Calculated properties

At the HSE06 level, AgGaOS in C2 (remark: doubtful: a label or description may not fit the structure that was computed) shows a computed band gap Eg of 1.19 eV.
According to optB88-vdW, MoOCl4 (molybdenum oxytetrachloride) in I4 has a computed band gap Eg of 1.15 eV.
According to PBEsol+DMFT, MoNiRu2 in P4/mmm has a computed band gap Eg of 0.00 eV.
At the GW (G₀W₀@r2SCAN) level, C5H4P2O3Se2 in P-1 shows a computed band gap Eg of 3.73 eV.
According to HISS, CuNbNi in Pma2 has a computed band gap Eg of 0.00 eV.
At the HSE06 level, In4As3Sb in R3m shows a computed band gap Eg of 0.00 eV.
At the HSE06 level, Ag2Ge3HgYb3 in Cm shows a computed band gap Eg of 0.00 eV.
At the HSE12s level, ordered In0.4Ga0.6As in Cm shows a computed band gap Eg of 0.93 eV. In experiments on In0.4Ga0.6As (alloy, F-43m), the band gap is 0.9 eV (polycrystal, direct, n-type, extrapolated to 0 K, optical absorption).
At the HSE06 level, TaNbRu2Co2 in Imm2 shows a computed band gap Eg of 0.00 eV.
According to LDA, C6F8O4 in P-1 (uniaxial strain ∥ [100]: -3%) has a computed band gap Eg of 2.94 eV.
At the rVV10 level, NbS2 (niobium disulfide) in Pa-3 shows a computed band gap Eg of 0.00 eV. In the lab, NbS2 (phase not stated) shows a band gap of 0 eV (a metal, no gap).
At the HSE06 level, Ge2LaMo2O16Y3 in C2 ((010) plane strained biaxially by +1.5%) shows a computed band gap Eg of 3.69 eV.
According to r2SCAN, Ag2GaInPt4 in P4/mmm ((001)-plane biaxial strain: +2%, cell clamped out of plane) has a computed band gap Eg of 0.00 eV.
At the N12 level, CoGeSi in Pnma (uniaxial [010] strain of +2%, laterally clamped) shows a computed band gap Eg of 0.00 eV.
At the N12-SX level, Ba2UMgS6 in Fm-3m shows a computed band gap Eg of 2.11 eV.
According to r2SCAN, Al2Mn3Si in Cmmm (remark: doubtful: it relaxed to a cell whose proportions differ from the given one's by over 8%) has a computed band gap Eg of 0.00 eV.
At the HSE06 level, AlPd3 in Cmmm shows a computed band gap Eg of 0.00 eV.
According to TM, Hf6SnBi2 in P-62m (+3% uniaxial strain along [0001]) has a computed band gap Eg of 0.00 eV.
According to LAK, BaCaMg4P4 in Cmmm has a computed band gap Eg of 1.23 eV.
At the r2SCAN+rVV10 level, Ag3F3O3Te in R3 shows a computed band gap Eg of 0.42 eV.
According to HSE06, Co2Mg4SrY in Amm2 (at the lattice parameters of SrYMg4Pt2) has a computed band gap Eg of 0.00 eV.
At the rev-vdW-DF2 level, cinnabar (mercury sulfide) in P3221 ((11-20) plane strained biaxially by +0.75%) (remark: doubtful: two programs disagree under rev-vdW-DF2) shows a computed band gap Eg of 1.33 eV. When unstrained HgS (α (cinnabar, hexagonal), P3121) is measured, the band gap is 2.0 eV.
At the r2SCAN level, BaNb5O8 in P4/m ((001)-plane biaxial strain: +1.5%, cell clamped out of plane) shows a computed band gap Eg of 0.00 eV.
According to PBEsol, wolframite-type nickel molybdate in P2/c (remark: doubtful: the gap is so narrow that the bands may be crossed or inverted) has a computed band gap Eg of 0.08 eV. As measured, NiMoO4 (P2/c) has a band gap of 1.7 eV (polycrystal, 295 K, optical reflectance edge).
At the PBEsol level, K3NiO2 in P42/mnm ((110)-plane biaxial strain: -3%, cell clamped out of plane) shows a computed band gap Eg of 0.00 eV.
At the N12 level, Cd2OSe in I-42d shows a computed band gap Eg of 0.00 eV.
According to GW (G₀W₀@r2SCAN), cubic potassium hexabromotellurate in Fm-3m (uniaxial strain ∥ [001]: -1%) has a computed band gap Eg of 3.44 eV. As measured, unstrained K2TeBr6 (P21/c) has an optical gap of 2.17 eV (optical).
At the evGW0@PBEsol level, ordered Ba0.25Sr0.75O2 in Fmmm (uniaxial strain ∥ [001]: -3%) shows a computed band gap Eg of 5.24 eV.
According to LDA, MgIn2S4 (magnesium indium sulfide) in I422 (external pressure of 4 GPa) has a computed band gap Eg of 0.49 eV.
According to r2SCAN+D3(BJ), Mg3SiS2F6 in P-3m1 has a computed band gap Eg of 4.47 eV.
According to r2SCAN+rVV10, CdF6Mo in R-3 ((0001) plane strained biaxially by +0.8%) has a computed band gap Eg of 0.55 eV.
According to HSE06, alpha-manganese(III) oxide in Ia-3 (remark: doubtful: the run may have ended in a false, metastable or unconverged electronic or spin state) has a computed band gap Eg of 0.00 eV. In experiments on Mn2O3 (Ia-3), the band gap is 1.4 eV (film, optical absorptance).